GGA-PBE predicts that BaNCSCl (P21/m) (+1.5% uniaxial strain along [010]) (remark: without LO-TO splitting) has a top optical phonon of 2077 cm⁻¹. DFT-LDA predicts that marcasite-type ruthenium diphosphide (Pnnm, no. 58) (ε_[100] = +2%, uniaxial) (remark: without LO-TO splitting) has a top optical phonon of 508 cm⁻¹. MACE-MPA-0 (machine-learned potential) gives Ba2BiNbO6 (I4/m) (remark: without LO-TO splitting) a top optical phonon of 709 cm⁻¹. MACE-MPA-0 (machine-learned potential) gives SrPbSi2O6 (P4/mmm, no. 123) (remark: without LO-TO splitting) a top optical phonon of 629 cm⁻¹. MACE-MPA-0 (machine-learned potential) gives In2GaAlO6 (R3) (remark: without LO-TO splitting) a top optical phonon of 629 cm⁻¹. MACE-MPA-0 (machine-learned potential) gives GaAl4As4Bi (R3m) (remark: without LO-TO splitting) a top optical phonon of 345 cm⁻¹. MACE-MPA-0+D3(BJ) (machine-learned potential) predicts that ordered Mg0.2Cd0.2Zn0.6S (R3m, no. 160) (remark: without LO-TO splitting) has a top optical phonon of 381 cm⁻¹. PBE+D3(BJ) gives MgBrI (P3m1, no. 156) (ε_[11-20] = +1.6%, uniaxial) (remark: without LO-TO splitting) a top optical phonon of 275 cm⁻¹. MACE-MPA-0+D3(BJ) (machine-learned potential) predicts that ScAl3O6 (R-3, no. 148) (remark: without LO-TO splitting) has a top optical phonon of 701 cm⁻¹. GGA-PBEsol gives Cd4As2S (P3m1, no. 156) (remark: without LO-TO splitting) a top optical phonon of 320 cm⁻¹. DFT-LDA gives 2H-tungsten diselenide (remark: without LO-TO splitting) a top optical phonon of 306 cm⁻¹. When it is measured, the highest zone-centre phonon is 310 cm⁻¹ (resonant Raman scattering). PET-OMat-S (machine-learned potential) predicts that Mo7CrN8 (Cm) (remark: without LO-TO splitting) has a top optical phonon of 612 cm⁻¹. PET-MAD-S 1.6 (machine-learned potential) predicts that TiTaNb5Ru7 (Amm2) (remark: without LO-TO splitting) has a top optical phonon of 249 cm⁻¹. SevenNet-0 (machine-learned potential) gives MgPb (P4/mmm, no. 123) (under biaxial strain of +2.4% in the (001) plane) (remark: doubtful: it relaxed to a cell whose proportions differ from the given one's by over 8%; without LO-TO splitting) a top optical phonon of 133 cm⁻¹. r²SCAN gives calcium titanate (CaTiO3) (P4mm, no. 99) (remark: without LO-TO splitting) a top optical phonon of 663 cm⁻¹. PET-MAD-S 1.6 (machine-learned potential) predicts that Cu2CdSiSe4 (I-4, no. 82) (remark: without LO-TO splitting) has a top optical phonon of 371 cm⁻¹. GGA-PBEsol predicts that cinnabar-type mercury telluride (under biaxial strain of +1.5% in the (0001) plane) (remark: without LO-TO splitting) has a top optical phonon of 166 cm⁻¹. Experiment gives HgTe (zinc blende, F-43m) a highest zone-centre phonon of 116 cm⁻¹ (film, 1.5 K, resonant Raman scattering). vdW-DF-cx predicts that B2 NiAl (Pm-3m) (remark: without LO-TO splitting) has a top optical phonon of 300 cm⁻¹. MACE-MPA-0 (machine-learned potential) gives MgRuO3 (Pnma, no. 62) (remark: without LO-TO splitting) a top optical phonon of 569 cm⁻¹. GGA-PBE predicts that hexagonal-diamond Ge (P63/mmc) (-2.4% biaxial strain in the (0001) plane) (remark: without LO-TO splitting) has a top optical phonon of 292 cm⁻¹. Experimentally, unstrained Ge (4-layer polytype, P63/mmc) has a highest zone-centre phonon of 299 cm⁻¹ (powder, Raman). PET-OMAD-S (machine-learned potential) gives Be4SeTe3 (P-4m2) (remark: without LO-TO splitting) a top optical phonon of 558 cm⁻¹. PW91 gives SrSnS2 (Pmm2) (remark: without LO-TO splitting) a top optical phonon of 224 cm⁻¹. vdW-DF-cx predicts that molybdenum phosphide (MoP) (P-6m2, no. 187) (remark: without LO-TO splitting) has a top optical phonon of 411 cm⁻¹. In experiments on it, the highest zone-centre phonon is 409 cm⁻¹ (single crystal, Raman at room temperature). GGA-PBEsol predicts that indium antimonide (InSb) (P4/mmm, no. 123) (remark: without LO-TO splitting) has a top optical phonon of 144 cm⁻¹. In experiments on InSb (F-43m), the highest zone-centre phonon is 184.8 cm⁻¹. EAM (force field) gives Ti7Cu3Al4 (P4mm) (remark: without LO-TO splitting) a top optical phonon of 286 cm⁻¹. DFT-LDA predicts that NaAlSi (P4/nmm, no. 129) (under biaxial strain of +0.75% in the (001) plane) (remark: without LO-TO splitting) has a top optical phonon of 401 cm⁻¹. SevenNet-l3i5+D3(BJ) (machine-learned potential) gives ordered Hf0.75Zr0.25O2 (P1, no. 1) (remark: without LO-TO splitting) a top optical phonon of 744 cm⁻¹. PET-OMAD-S (machine-learned potential) predicts that Ti2TaRu3 (P4/mmm, no. 123) (remark: without LO-TO splitting) has a top optical phonon of 331 cm⁻¹. r²SCAN predicts that strontium selenide (SrSe) (Fm-3m, no. 225) (in the unit cell of SrS) (remark: without LO-TO splitting) has a top optical phonon of 169 cm⁻¹. Experimentally, unstrained SrSe (Fm-3m) has a zone-centre TO phonon of 141 cm⁻¹. PET-OMat-S (machine-learned potential) predicts that BaMnS3 (P6_3/mmc, no. 194) (remark: without LO-TO splitting) has a top optical phonon of 343 cm⁻¹. GFN1-xTB (tight binding) predicts that Ge5Si7 (P3m1, no. 156) (remark: without LO-TO splitting) has a top optical phonon of 425 cm⁻¹. MACE-MPA-0+D3(BJ) (machine-learned potential) predicts that ordered In0.5Ga0.5S (P-6m2, no. 187) (under biaxial strain of +3% in the (0001) plane) (remark: without LO-TO splitting) has a top optical phonon of 304 cm⁻¹.